Calculated properties

formula; space group; functional; result; observed
ordered Mg0.5Cd0.5SiAs2; I-4, No. 82; HSE06; "calculated minimum vertical gap between the valence and conduction bands 1.91 eV; ρ_calc 4.32 g/cc; energy relative to competing phases -2 meV atom⁻¹"; -
LaLiO2; P4/mmm, No. 123; r2SCAN; calculated minimum vertical gap between the valence and conduction bands 1.47 eV; -
Cs2TlNiICl5; I4/mmm; r²SCAN+rVV10; calculated minimum vertical gap between the valence and conduction bands 0.37 eV; -
Fe3Ga5O12; P-3m1; HSE06; calculated minimum vertical gap between the valence and conduction bands 3.22 eV; -
Sr5As2S2; Pmc2_1, No. 26; r2SCAN; calculated minimum vertical gap between the valence and conduction bands 0.92 eV; -
Ba6Si2OS; R-3; HSE06; calculated minimum vertical gap between the valence and conduction bands 1.05 eV; -
BeB2C2; Pmc21; HSE06; calculated minimum vertical gap between the valence and conduction bands 1.90 eV; -
MoO2F2; P6_3, No. 173; HSE06; calculated minimum vertical gap between the valence and conduction bands 5.15 eV; -
V3MgO7; Pnma, No. 62; r²SCAN+U; calculated minimum vertical gap between the valence and conduction bands 2.23 eV; -
CrKTe2; R-3m, No. 166; HSE06; calculated minimum vertical gap between the valence and conduction bands 1.51 eV; -
CdTiRbAs2; Pmmn, No. 59; r2SCAN; calculated minimum vertical gap between the valence and conduction bands 0.58 eV; -
WHfZnO6; Pbcn, No. 60; r²SCANh; "calculated minimum vertical gap between the valence and conduction bands 4.65 eV; calculated band gap in the presence of spin-orbit coupling 4.53 eV; ρ_calc 8.49 g/cc; energy relative to competing phases 26 meV atom⁻¹"; -
Cd3Na2S6; P-4m2, No. 115; HSE06; "calculated minimum vertical gap between the valence and conduction bands 1.03 eV; calculated band gap in the presence of spin-orbit coupling 0.98 eV"; -
PdSr2O3; Immm, No. 71; HSE06; calculated minimum vertical gap between the valence and conduction bands 2.31 eV; -
MgScZrN3; R3m; HSE06; "calculated minimum vertical gap between the valence and conduction bands 3.31 eV; calculated band gap in the presence of spin-orbit coupling 2.46 eV"; -
Sc2ZnS4 thiospinel; -; HSE06; calculated minimum vertical gap between the valence and conduction bands 1.57 eV; band gap = 2.07 eV (powder, diffuse reflectance)